{"compound": "CuHg2GaS4", "space_group": "I-4", "system": "at 300 K", "method": "DFT-r2SCAN", "lattice thermal conductivity [W/(m K)]": 0.93, "isotopically pure lattice thermal conductivity [W/(m K)]": 0.94, "lattice thermal conductivity in 100 nm grains [W/(m K)]": 0.66, "lattice thermal diffusivity [mm²/s]": 0.54, "isochoric heat capacity [MJ/(m³ K)]": 1.74, "heat capacity weighted anharmonic linewidth percent of frequency": 3.7}
{"compound": "rock salt scandium monoselenide", "space_group": "Fm-3m", "system": "at a temperature of 600 K", "method": "DFT-r2SCAN", "remark": "metallic, and in good metals electrons carry most of the heat; by r2SCAN, their part is 11 W/(m K) at 300 K; the lattice part leaves out scattering by electrons, so may be too high", "lattice thermal conductivity [W/(m K)]": 4.8, "isotopically pure lattice thermal conductivity [W/(m K)]": 4.8, "lattice thermal conductivity in 100 nm grains [W/(m K)]": 4.1, "lattice thermal diffusivity [mm²/s]": 2.4, "isochoric heat capacity [MJ/(m³ K)]": 2.01, "heat capacity weighted anharmonic linewidth percent of frequency": 6.9}
{"compound": "CaHf(BO3)2", "space_group": "R-3", "system": "at a temperature of 300 K", "method": "DFT-r2SCAN", "lattice thermal conductivity (a) [W/(m K)]": 7.8, "lattice thermal conductivity (b) [W/(m K)]": 7.8, "lattice thermal conductivity (c) [W/(m K)]": 4.7}
{"compound": "Mg3Nb2O8", "space_group": "Cmce", "system": "at a temperature of 300 K", "method": "DFT-r2SCAN", "lattice thermal conductivity (a) [W/(m K)]": 9.8, "lattice thermal conductivity (b) [W/(m K)]": 7.1, "lattice thermal conductivity (c) [W/(m K)]": 9.8}
{"compound": "Ba3Cu2Zn2As4", "space_group": "P-3m1", "system": "at a temperature of 300 K", "method": "r2SCAN+rVV10", "lattice thermal conductivity (a) [W/(m K)]": 3.9, "lattice thermal conductivity (b) [W/(m K)]": 3.9, "lattice thermal conductivity (c) [W/(m K)]": 2.5}
{"compound": "Sr3Al3TaSi2O14", "space_group": "P321", "system": "at a temperature of 300 K", "method": "DFT-r2SCAN", "lattice thermal conductivity (a) [W/(m K)]": 2.2, "lattice thermal conductivity (b) [W/(m K)]": 2.2, "lattice thermal conductivity (c) [W/(m K)]": 3.8}
{"compound": "La3BS6", "space_group": "Cmc21", "system": "at a temperature of 600 K", "method": "DFT-r2SCAN", "lattice thermal conductivity (a) [W/(m K)]": 1.2, "lattice thermal conductivity (b) [W/(m K)]": 1.0, "lattice thermal conductivity (c) [W/(m K)]": 1.5}
{"compound": "monoclinic aluminum niobate", "system": "at a temperature of 300 K", "lab value": "thermal conductivity = 2 W/(m K) (polycrystal, 90.6% dense, 298 K, laser flash with DSC heat capacity)", "method": "DFT-r2SCAN", "lattice thermal conductivity (a) [W/(m K)]": 10, "lattice thermal conductivity (b) [W/(m K)]": 15, "lattice thermal conductivity (c) [W/(m K)]": 11}